First-principles data

With PBEsol, we obtain for FeRu (space group Pm-3m, cubic) (+2% biaxial strain parallel to (001)) a density of states within about 0.4 eV of the Fermi level of 0.956 states/eV per atom, a largest spin moment on one atom of 2.432 μB, an energy relative to the unstrained cell of 0.897 meV/atom and a mean in-plane stress, positive in tension of 1.817 GPa.
Calculations on MoZr2TiSi8 (space group Amm2, orthorhombic) (in the unit cell of HfZr2TiSi8) with LAK yield a density of states within about 0.4 eV of the Fermi level of 0.415 states/eV per atom.
With r2SCAN, we obtain for WHfSi2O8 (space group Pm, monoclinic) (remark: doubtful) a density of states within about 0.4 eV of the Fermi level of 0.225 states/eV per atom.
With PBEsol, we obtain for NbMoAl10 (space group R-3, rhombohedral) (uniaxially strained by -2% along [0001]) a density of states within about 0.4 eV of the Fermi level of 0.209 states/eV per atom, an energy relative to the unstrained cell of 4.994 meV/atom and a uniaxial stress, positive in tension of -5.128 GPa.
With vdW-DF-cx, we obtain for NiMnSb (space group I-4m2, tetragonal) (in the unit cell of CuMnSb) a density of states within about 0.4 eV of the Fermi level of 0.581 states/eV per atom and a largest spin moment on one atom of 3.788 μB. Experimentally, unstrained NiMnSb (F-43m) has an ordered moment of 3.79 μB (for Mn, at 15 K, by polarised neutron scattering).
Calculations on Hf3Ta2S2Se8 (space group Cm) (-1% biaxial strain in the (010) plane) with PBE+D3(BJ) yield a density of states within about 0.4 eV of the Fermi level of 0.320 states/eV per atom, an energy relative to the unstrained cell of 1.487 meV/atom and a mean in-plane stress, positive in tension of -1.021 GPa.
Calculations on SrRuO3 (space group Pnma) (-3% uniaxial strain along [001]) with LDA yield a density of states within about 0.4 eV of the Fermi level of 0.830 states/eV per atom.
Calculations on Mn2AgTe4 (space group Fd-3m) with PBE yield a density of states within about 0.4 eV of the Fermi level of 0.538 states/eV per atom, a spin polarisation near the Fermi level of 22.40 % and a largest spin moment on one atom of 3.660 μB.
With LDA, we obtain for ordered HfPtS0.5Se3.5 (space group P3m1, trigonal) a density of states within about 0.4 eV of the Fermi level of 0.162 states/eV per atom.
Calculations on ordered Ta0.5Nb0.5WSe4 (space group Pmm2, orthorhombic) ((010) in-plane biaxial strain of +1.6%, no out-of-plane cell relaxation) with rev-vdW-DF2 (remark: doubtful) yield a density of states within about 0.4 eV of the Fermi level of 0.376 states/eV per atom.
With PBEsol, we obtain for Mn2AuNiSb2 (space group P-62m, hexagonal) a density of states within about 0.4 eV of the Fermi level of 0.671 states/eV per atom, a spin polarisation near the Fermi level of -24.14 % and a largest spin moment on one atom of 3.799 μB.
Calculations on ordered Si2.5Ge0.5Sb4 (space group Pm, monoclinic) with PBE+D3(BJ) yield a density of states within about 0.4 eV of the Fermi level of 0.321 states/eV per atom.
Calculations on As (space group Cmce) with LDA yield a density of states within about 0.4 eV of the Fermi level of 0.130 states/eV per atom.
With rev-vdW-DF2, we obtain for ordered MoSe0.75Te1.25 (space group Pm, monoclinic) (at 2 GPa) (remark: doubtful: the average over energy may be far from the value at the Fermi level itself, and can even change the other way) a density of states within about 0.4 eV of the Fermi level of 0.347 states/eV per atom.
Calculations on HfW2TiO8 (space group Pm) (-3% uniaxial strain along [010], other dimensions held) with PBEsol yield a density of states within about 0.4 eV of the Fermi level of 0.328 states/eV per atom, an energy relative to the unstrained cell of 14.30 meV/atom and a uniaxial stress, positive in tension of -13.35 GPa.
With SCAN, we obtain for MoSi2C3 (space group P3m1, trigonal) (remark: doubtful: the average over energy may be far from the value at the Fermi level itself, and can even change the other way) a density of states within about 0.4 eV of the Fermi level of 0.338 states/eV per atom.